Crystal & Symmetry & Case & Functional & Remark & Result & measured \\
\hline
zinc-blende magnesium selenide & - & silver-for-magnesium substitution (Ag_Mg), 1 in 27 & PBEsol & - & net spin magnetisation per cell 1 μ_B; largest on-site spin moment 0.171 μ_B & - \\
lithium oxide (Li2O) & #62 & (001) slab, 5.8 Å film & r2SCAN & - & surface energy per unit area 0.63 J m⁻² & - \\
PtMn3 & #221 & - & PBEsol+DMFT & - & max. long-lived d moment (PM state) 1.361 μ_B; largest equal-time local magnetic moment of any d shell 2.450 μ_B & - \\
CdCaCs2I6 & - & thin film exposing the (10-10) face, about 7 Å thick, with Br for the outermost I & HISS & - & calculated energy band gap 4.27 eV & - \\
ordered Cs0.5Rb0.5Ag3Se2 & #8 & - & HSE06 & - & atomic volume 26.4 Å^3/atom & - \\
AlCo4Ti3 & #123 & gallium-for-aluminum substitution (Ga_Al), 1 in 4 & PBEsol+DMFT & - & max. long-lived d moment (PM state) 0.405 μ_B; largest equal-time local magnetic moment of any d shell 1.606 μ_B & - \\
ordered ZnSn0.5Ge0.5P2 & #82 & - & PET-OMAD-S (machine-learned potential) & - & modulus of rigidity (Hill average) 40.90 GPa; polycrystalline Young's modulus (Hill) 103.8 GPa; elastic tensor component C11 110.6 GPa; elastic tensor component C12 57.26 GPa; elastic tensor component C13 56.93 GPa; elastic tensor component C33 112.5 GPa & - \\
Si3GeSn2 & #156 & neutral silicon vacancy defect (Vac_Si) (site 6 of 6), 36-atom cell & HSE06 & doubtful: a label or description may not fit the structure that was computed & density of states within about 0.4 eV of the Fermi energy 0.178 states/eV per atom & - \\
ordered Hf0.5Zr0.5S2 & - & neutral sulfur vacancy defect (Vac_S) (next to 1 Hf and 2 Zr) in a sheet, 24-atom cell & r2SCAN & - & thickness between the outermost atoms 3.134 Å; avg. 1NN radial relaxation around the defect (+ outward, − inward) 0.389 Å; maximum host-atom displacement 0.394 Å & - \\
Ti2W7 & P-3m1 & V substituting for W (next to 4 Ti and 10 W), 1 in 28 & HISS & - & density of states within about 0.4 eV of the Fermi energy 0.587 states/eV per atom & - \\
NiBa2H4 & #139 & - & HSE06 & - & calculated energy band gap 1.23 eV & - \\
YB2C2 & #127 & neutral yttrium vacancy defect (Vac_Y), 40-atom cell & r2SCAN & - & density of states within about 0.4 eV of the Fermi energy 0.118 states/eV per atom & - \\
ordered CdSe0.875Te0.125 & #6 & neutral selenium vacancy defect (Vac_Se) (site 2 of 5), 32-atom cell, from the pure elements & vdW-DF-cx & doubtful: it includes the strain energy of another functional's geometry & E_form 2.89 eV & - \\
Si9C & #82 & neutral hydrogen at an interstitial site (H_i), 30-atom cell, Si-rich & LAK & doubtful: it includes the strain energy of another functional's geometry & E_form 2.01 eV & - \\
SnGaBaH & #156 & bismuth-for-tin substitution (Bi_Sn), 1 in 9 & r2SCAN & doubtful & ΔE_sub 0.20 eV & - \\
Al5Ag2Ni & #160 & zinc-for-silver substitution (Zn_Ag) (next to 6 Ag and 6 Al), 1 in 8 & HSE06 & - & ΔE_sub 0.16 eV & - \\
Ni9PtMn2 & #65 & neutral nitrogen at an interstitial site (N_i), 24-atom cell & PBEsol & - & maximum host-atom displacement 0.086 Å & - \\
Cu5Ag2(101) surface & #139 & 8.2 Å film & vdW-DF2 & - & density of states within about 0.2 eV of the Fermi energy 0.284 states/eV per atom & - \\
Ni3Ti-type Pt3Ti & - & - & optB88-vdW & - & density of states within about 0.4 eV of the Fermi energy 0.608 states/eV per atom & - \\
NbMoVS6 & - & neutral sulfur vacancy defect (Va_S) (next to 1 Mo and 2 Nb) in a sheet, 27-atom cell, from the pure elements & LDA & doubtful: it includes the strain energy of another functional's geometry & E_form 3.36 eV & - \\
BaLi2GeO4 & #121 & - & HSE12 & - & calculated maximum gap around the Fermi energy 6.183 eV; calculated E_gap (HOMO-LUMO) 6.183 eV & - \\
NbCu3S2Te2 & #35 & chlorine-for-tellurium substitution (Cl_Te), 1 in 8 & PBEsol & - & ΔE_sub 0.35 eV & - \\
NbNaK2Se4 & - & thin film exposing the (100) face, about 12 Å thick (on the ordered crystal's own axes), with Te for the outermost Se & HSE06 & - & calculated energy band gap 2.09 eV & - \\
Ga2Au4Y3 & #12 & - & HSE12s & - & calculated energy band gap 0.00 eV & - \\
Zn6BeS4Te3 & #8 & - & r2SCAN & - & lattice parameter along the a axis 28.39 Å; b-axis length 3.992 Å; lattice parameter c 5.618 Å & - \\
WNbLiO6(100) surface & #113 & 9.4 Å film & optPBE-vdW & - & ionization potential 7.88 eV & - \\
GaRu4Y5 & #123 & neutral yttrium vacancy defect (Vac_Y) (13-fold site), 40-atom cell & HSE06 & - & density of states within about 0.4 eV of the Fermi energy 0.488 states/eV per atom & - \\
CrTiP & #189 & - & PBEsol & - & atomic volume 12.4 Å^3/atom & volume = 12.96 Å³/atom (diffraction) \\
LaBrI2 & - & selenium-for-bromine substitution (Se_Br) in a sheet, 1 in 8 & r2SCAN & - & ionization potential 6.56 eV & - \\
calcium tungstate (CaWO4) & #88 & rhodium-for-tungsten substitution (Rh_W), 12.5% Rh & PBEsol & - & net spin magnetisation per cell 1 μ_B; largest on-site spin moment 0.352 μ_B & - \\
AlCo3Mn2 & #65 & - & PBEsol & - & atomic volume 11.1 Å^3/atom & - \\
AuRbCsP & #38 & neutral gold-on-cesium antisite defect (Au_Cs), 32-atom cell & r2SCAN & - & avg. 1NN radial relaxation around the defect (+ outward, − inward) -0.141 Å; maximum host-atom displacement 1.058 Å & - \\